Simulation summary

Compound & Symmetry & System & Functional & Remark & Result & experimental value \\
\hline
Mg2AsN3 & Cc & - & HSE06 hybrid DFT & - & signed distance to the hull of all other phases (positive above) 31 meV atom⁻¹ & - \\
HoAu & Cmcm & - & DFT (PBE) & - & formation energy from the elements -0.91 eV/atom & - \\
CsLuMgO3 & Cmcm & - & r2SCAN+rVV10 & - & formation energy from the elements -2.89 eV/atom & - \\
KBaPdAs & Pnma & - & r2SCAN meta-GGA & - & mass density 5.27 g cm⁻³; signed distance to the hull of all other phases (positive above) 9 meV atom⁻¹; E_coh per atom 3.28 eV/atom & - \\
Zr2FeNiSi2 & P-62m & without spin polarization & r2SCAN meta-GGA & - & shear modulus 94 GPa; modulus of elasticity 241 GPa & - \\
beta-KSiH3 & - & - & r2SCAN meta-GGA & - & mass density 1.47 g cm⁻³; signed distance to the hull of all other phases (positive above) 42 meV atom⁻¹; E_coh per atom 2.69 eV/atom & - \\
K2Cd3As4 & Ibam & - & r2SCAN+rVV10 & - & mean atomic volume 26.7 Å3/atom & - \\
BaSm2CoO5 & Immm & - & r2SCAN+U & - & mass density 7.31 g cm⁻³; signed distance to the hull of all other phases (positive above) -30 meV atom⁻¹ & - \\
La4CoI5 & C2/m & - & r2SCAN+U+rVV10 & - & formation energy from the elements -1.19 eV/atom & - \\
AlSbI6 & P-1 & - & DFT (PBE) & - & mean atomic volume 50.1 Å3/atom & AlSbI6 (C2/m): volume 43.04 Å³/atom (diffraction) \\
CsOH·4H2O & Cm & - & r2SCAN+rVV10 & - & magnetization M 0.00 μB per atom & - \\
Ta2Ni3Ir2Pt & P21/m & - & r2SCAN meta-GGA & - & formation energy from the elements -0.56 eV/atom & - \\
Hg7Ga11Ge7P25 & P1 & - & HSE06 hybrid DFT & - & calculated minimum direct band gap 1.28 eV & - \\
Ag3BO3 & R32 & - & r2SCAN meta-GGA & - & magnetization M 0.00 μB per atom & - \\
LiRhAl2 & Fm-3m & - & DFT (PBE) & - & mass density 4.95 g cm⁻³; signed distance to the hull of all other phases (positive above) -61 meV atom⁻¹; E_coh per atom 4.25 eV/atom; density of states at the Fermi level 0.37 per eV per atom & - \\
FeScO3 & P63cm & - & r2SCAN+U, by a search for non-collinear orders & - & total magnetization from a noncollinear calculation 0.00 μB per formula unit & - \\
Cs3Mo2Cl9 & R3m & - & the learned potential PET-OMATPES, at its own relaxed structure and not DFT's & - & MLIP-relaxed volume 29.88 Å3/atom; MLIP formation energy (MLIP-relaxed structures) -1.731 eV/atom; energy relative to competing phases from a machine-learning potential at its own optimized geometries 6 meV atom⁻¹ & Cs3Mo2Cl9 (P63/mmc): volume 29.37 Å³/atom (diffraction) \\
LiTl2FeCl6 & R-3m & - & r2SCAN+U+rVV10 & - & mass density 4.82 g cm⁻³; signed distance to the hull of all other phases (positive above) -10 meV atom⁻¹ & - \\
CsNaPb2Se3 & P-1 & - & r2SCAN+rVV10 & - & formation energy from the elements -0.93 eV/atom & - \\
Mn5ZrSi8O24 & P4/nbm & - & r2SCAN+U & the magnetic order is undecided & largest site-resolved magnetic moment 4.42 μB; volume magnetization μ0M 0.66 T & - \\
inverse perovskite Sr3PbO & - & - & r2SCAN meta-GGA & - & formation energy from the elements -1.67 eV/atom & - \\
RbNb3O6 & P-62m & - & DFT (PBE) & - & mean atomic volume 16.6 Å3/atom & - \\
Ag2MnPdF6 & P4/mmm & - & r2SCAN+U & - & formation energy from the elements -1.70 eV/atom & - \\
RbSbO3 & Cmmm & - & HSE06 hybrid DFT & - & calculated minimum direct band gap 2.36 eV & - \\